{"formula": "MgGeFe4O8", "sg": "F-43m, #216", "case": "ferromagnetically ordered", "xc": "r²SCAN", "magnetic moment [Bohr magnetons per atom]": 1.29}
{"formula": "VPt3", "sg": "Pm-3m, #221", "observed": "saturation moment per atom 0.025 μB (4.2 K, high-field magnetization to 150 kOe)", "xc": "LDA", "magnetic moment [Bohr magnetons per atom]": 0.32}
{"formula": "NdFeNi4", "sg": "P-6m2, #187", "case": "at 8 gigapascals", "observed": "NdFeNi4 (P6/mmm) at ambient pressure: saturation moment per atom 0.895 μB", "xc": "PBEsol", "magnetic moment [Bohr magnetons per atom]": 1.04}
{"formula": "MnBi", "sg": "P63/mmc", "case": "spins ferromagnetic", "observed": "MnBi (P63/mmc): saturation moment per atom 1.98 μB (0 K)", "xc": "RPBE", "magnetic moment [Bohr magnetons per atom]": 1.76}
{"formula": "VI2", "sg": "P-3m1, #164", "xc": "LDA (VWN)", "magnetic moment [Bohr magnetons per atom]": 1.00}
{"formula": "MnFe2", "sg": "Cmmm, #65", "xc": "MS2", "magnetic moment [Bohr magnetons per atom]": 1.70}
{"formula": "Ta6NbNi6C8", "sg": "P6/m, #175", "xc": "PBE", "magnetic moment [Bohr magnetons per atom]": 0.00}
{"formula": "Cs4SrCo3F12", "sg": "P1", "xc": "PBE+U", "magnetic moment [Bohr magnetons per atom]": 0.15}